Simulation summary

Si3C5, freestanding sheet, isotropic in-plane strain of -0.8%
functional: DFT (PBE)
remark: doubtful
electron affinity: 4.21 eV

ordered MoS1.5Te0.5 (Imm2)
functional: PBE+D3(BJ)
lattice constant a: 3.234 Å
lattice constant b: 25.45 Å
lattice constant c: 5.566 Å
density: 6.028 g/cm³
mean distance to the nearest neighbour: 2.451 Å

Na6MnV2F18 (P1)
functional: PBE+U
calculated gap between filled and empty bands at the mesh's k-points, which can be wider than the band gap (0 if under 0.1 eV): 1.92 eV

WReS3Te (P21/m)
functional: r²SCAN+rVV10
remark: without LO-TO splitting
highest zone-center phonon frequency: 407 cm-1

IrSi2 (Fm-3m)
functional: optB88-vdW
remark: without LO-TO splitting
highest zone-center phonon frequency: 298 cm-1

SnO, freestanding sheet, isotropic in-plane strain of +1%
functional: PET-OMAD-S (machine-learned potential)
remark: doubtful: it relaxed to a cell whose proportions differ from the given one's by over 8%
lowest optical phonon at the zone centre (negative if imaginary): 95.51 cm⁻¹

TaWAs2 (Pmm2)
functional: r²SCAN+SOC
density of states within about 0.2 eV of the Fermi level: 0.398 states/eV per atom
mean Fermi velocity: 4.146 10⁵ m/s

Ge (P6_3/mmc)
functional: PET-OMat-S (machine-learned potential)
volume: 19.4 Å³/atom
experiment: Ge (Fd-3m): volume = 22.64 Å³/atom (298 K, diffraction)

Ga2B2N3As (Pmm2), 4 GPa
functional: GLLB-SC
remark: doubtful
hole mass (harmonic mean over directions): 0.405 m_e

Hf2CoPt3Si4 (P-4m2)
functional: LAK
calculated band gap: 0.00 eV

ordered Mg0.5Zn0.5Se (P6_3mc)
functional: DFT (PBEsol)
remark: doubtful: it includes the strain energy of another functional's geometry
formation energy: -0.91 eV/atom

HgZn2STe2 (P3m1)
functional: Stillinger-Weber (force field)
shear modulus (Hill average): 22.73 GPa
Young's modulus (Hill average): 61.39 GPa
elastic constant C11: 104.6 GPa
elastic constant C12: 56.82 GPa
elastic constant C13: 48.54 GPa
elastic constant C33: 100.3 GPa

HfGeO4 (R-3m)
functional: DFT (PBEsol)
volume: 9.9 Å³/atom
experiment: HfGeO4 (I41/a): volume = 10.34 Å³/atom (diffraction)

K2Na2OI2 (I4/mmm), under biaxial strain of +3.6% in the (001) plane
functional: HSE06@PBE
calculated smallest direct gap: 2.967 eV

InS (F-43m), at 1.5 GPa
functional: LDA (VWN)
density of states within about 0.2 eV of the Fermi level: 0.595 states/eV per atom
mean Fermi velocity: 4.559 10⁵ m/s

MoSe2, freestanding sheet, isotropic in-plane strain of +1%
functional: DFT (r2SCAN)
electron affinity: 4.20 eV

AgAlCl2Br2 (Cm)
functional: hybrid DFT (HSE06)
calculated band gap: 3.75 eV

Mg3SSeTe (P3m1), +1% uniaxial strain along [11-20]
functional: r²SCAN+rVV10
hole mass (harmonic mean over directions): 0.509 m_e

Fe4Co (Fmmm), +2% uniaxial deformation along [010]
functional: DFT (PBE)
spin polarisation near the Fermi level: -1.29 %
largest spin moment on one atom: 2.522 μB
energy relative to the unstrained cell: 2.999 meV/atom
uniaxial stress, positive in tension: 4.303 GPa

Ruddlesden–Popper Li2SrNb2O7 (Cmcm), -1.5% [010] uniaxial strain, lateral dimensions fixed
functional: DFT (PBEsol)
mean electron effective mass: 0.45 m_e

CsCl-type AuMg, +3.6% uniaxial deformation along [001]
functional: PET-OMat-S (machine-learned potential)
remark: without LO-TO splitting
highest zone-center phonon frequency: 188 cm-1

MgI2 (R-3m), under biaxial strain of -0.8% in the (0001) plane
functional: vdW-DF
energy relative to the unstrained cell: 0.878 meV/atom
mean in-plane stress, positive in tension: -0.482 GPa

SnC (P63mc)
functional: DFT (PBEsol)
volume: 15.9 Å³/atom

Na2TeO4 (Fddd)
functional: PBE0@PBE
calculated band gap: 4.79 eV

ordered Sn0.25Ge0.75O2 (P2)
functional: DFT (r2SCAN)
mean electron effective mass: 0.22 m_e

rutile (TiO2)
functional: PW91
hole mass (harmonic mean over directions): 3.237 m_e
experiment: TiO2 (anatase, I41/amd): hole mass = 0.8 m_e

beta-Ge3N4 (P6_3/m), starting from the P63/m structure
functional: DFT (LDA)
formation energy: -0.33 eV/atom
experiment: Ge3N4 (phase not stated): formation enthalpy = -0.0935 eV/atom (298 K)

Cs2PbGeI6 (P4/mmm), 6 GPa
functional: hybrid DFT (HSE06)
calculated band gap: 0.46 eV

Sb2Se2Te (R-3m), +1% biaxial strain in the (0001) plane
functional: PBE+D3(BJ)
volume: 28.1 Å³/atom
experiment: unstrained Sb2Se2Te (R3m): volume = 28.79 Å³/atom (diffraction)

ordered AlP0.75As0.25 (R3m), strained +3% in shear between [0001] and [11-20]
functional: PBE+D3(BJ)
mean electron effective mass: 0.33 m_e

HgZnSeTe (P2)
functional: DFT (PBEsol)
remark: without LO-TO splitting
highest zone-center phonon frequency: 248 cm-1

Hf3C2N (C2/m), +0.75% biaxial strain in the (010) plane
functional: DFT (r2SCAN)
volume: 12.3 Å³/atom